Simulation summary

ordered RbCuTe0.5Se0.5 (space group Amm2, #38) by GGA-PBEsol => theoretical energy gap 1.32 eV
Ti4Si3GeSe4 (space group I-42m) by GGA-PBEsol (remark: doubtful: differences from other cells or methods may come from unequal k-meshes, smearings or other settings) => lowest optical-branch frequency at the BZ center (negative for an imaginary mode) 133.1 cm^-1
BiP3S6 (space group P21/m, #11) by r2SCAN+D3(BJ) => average nearest-neighbor distance around P (CN = 3) 2.268 angstrom
ordered Cd0.25Zn0.75Te (space group P-4m2, #115), -0.8% biaxial strain parallel to (001) by SevenNet-0 (machine-learned potential) => strain-induced change in total energy 0.507 meV atom⁻¹, average of the two in-plane principal stresses (tension taken as positive) -0.329 GPa
GaInTe4Zn (space group I-4, #82) by DD-RSH-CAM => theoretical minimum direct band gap 1.520 eV
silver aluminium sulfide (AgAlS2) (space group P3m1, #156) by LDA => lowest optical-branch frequency at the BZ center (negative for an imaginary mode) 55.22 cm^-1
CaCdSi (space group Cmcm, #63) by AM05 => mean density of states in a window of roughly ±0.4 eV centred on EF 0.225 states/eV per atom
AgCuZn2 (space group Pmm2, #25) by WC => mean density of states in a window of roughly ±0.2 eV centred on EF 0.259 states/eV per atom, mean carrier speed at the Fermi energy 11.82 10⁵ m/s
La2PbSnO6 (space group R-3) by HSE06 => theoretical energy gap 3.39 eV
Ge5S4Se2Sn (space group P-3m1, #164) by PET-OMAD-S (machine-learned potential) => lowest optical-branch frequency at the BZ center (negative for an imaginary mode) -77.47 cm^-1
BCuGaKO4 (space group I-4, #82) by MS1 => E_f -1.62 eV atom⁻¹
Al2Se5 (space group C2/m, #12) by r2SCAN+D3(BJ) => lowest optical-branch frequency at the BZ center (negative for an imaginary mode) -56.65 cm^-1
Al3Ga2In2P7 (space group R3m, #160) by PET-OMat-S (machine-learned potential) => lowest optical-branch frequency at the BZ center (negative for an imaginary mode) 38.99 cm^-1, lattice thermal conductivity (κxx + κyy + κzz)/3 at 300 K 27.38 W/(m·K), κph(300 K) perpendicular to the c axis 33.71 W/(m·K), c-axis κ_lat at 300 K 14.72 W/(m·K), mean κ_lat of the monoisotopic crystal at T = 300 K 27.84 W/(m·K)
Co5Nb (space group Cmmm, #65) by GGA-PBEsol => net spin moment 0.78 Bohr magnetons per atom
CsGeH3 (space group R3m, #160) by GGA-PBEsol => lowest optical-branch frequency at the BZ center (negative for an imaginary mode) 55.49 cm^-1, mean clamped-ion dielectric constant 4.856, long-wavelength index of refraction (isotropic average) 2.204
Ti3MoRu2 (space group Cmmm) by r2SCAN+SOC => E_f -0.58 eV atom⁻¹
GeHf2N4 (space group I-42d, #122) by GGA-PBEsol => V/N 12.6 Å³ per atom
SrMgGa3 (space group I-4m2) by SevenNet-0 (machine-learned potential) => V/N 22.6 Å³ per atom
HfIrLiSn (space group F-43m, #216) by AM05 => εs 25.8
AlHfZn (space group I4mm, #107) by GGA-PBEsol => Debye temperature from elastic constants 294.1 K
Pd2Te (space group P63/mmc) by HSE06 => V/N 19.3 Å³ per atom
AsP7 (space group P1, #1) by vdW-DF2 => E_f 0.02 eV atom⁻¹
Al3Bi4Ga2P (space group R3m, #160) by OFR2 => theoretical energy gap 0.00 eV
ScSi2 (space group Cmcm) by rev-vdW-DF2 => V/N 16.8 Å³ per atom; vs lab value: ScSi2 (P6/mmm): volume 14.97 Å³/atom (diffraction)
MgLa2SnO6 (space group R-3) by LDA => theoretical minimum direct band gap 4.549 eV
Ni3Sn (space group I4/mmm) by HSE06 => mean density of states in a window of roughly ±0.2 eV centred on EF 0.359 states/eV per atom, mean carrier speed at the Fermi energy 7.001 10⁵ m/s
ScAlN2 (space group P-4m2), +2% biaxial strain in the (001) plane, other dimensions held by SCAN => strain-induced change in total energy 11.35 meV atom⁻¹, average of the two in-plane principal stresses (tension taken as positive) 6.883 GPa
zirconium carbosulfide MAX phase, +3% biaxial strain parallel to (10-10) by r²SCAN => lattice constant c 12.56 angstrom, density 5.812 g cm⁻³, mean NN distance 2.418 angstrom, shortest Zr–neighbor distance in the first coordination shell 2.313 angstrom, longest Zr–neighbour distance in the first coordination sphere 2.367 angstrom, out-of-plane strain ε⊥ for the (10-10) orientation -1.679 %; vs lab value: unstrained Zr2CS (P63/mmc): density 6.2 g/cm³ (theoretical density from lattice parameters); unstrained Zr2CS (hexagonal, P63/mmc): a = 3.39, c = 12.1 Å
InPd3 (space group Pm-3m, #221), uniaxially strained by +1% along [001] by LDA (remark: without LO-TO splitting) => highest Γ-point phonon frequency 213 cm^-1
ordered Ga0.5Al0.5Bi (space group I-42d, #122) by PBEsol+D3(BJ) (remark: doubtful: it includes the strain energy of another functional's geometry) => E_f 0.15 eV atom⁻¹
Cu4Zn5 (space group I4/mmm, #139), under 8 GPa by r²SCAN => mean density of states in a window of roughly ±0.2 eV centred on EF 0.197 states/eV per atom
rhombohedral indium(III) oxide, +0.75% biaxial strain parallel to (11-20) by HSE06 => theoretical energy gap 2.67 eV; vs lab value: unstrained In2O3 (corundum (α), R-3c): optical gap 3.7 eV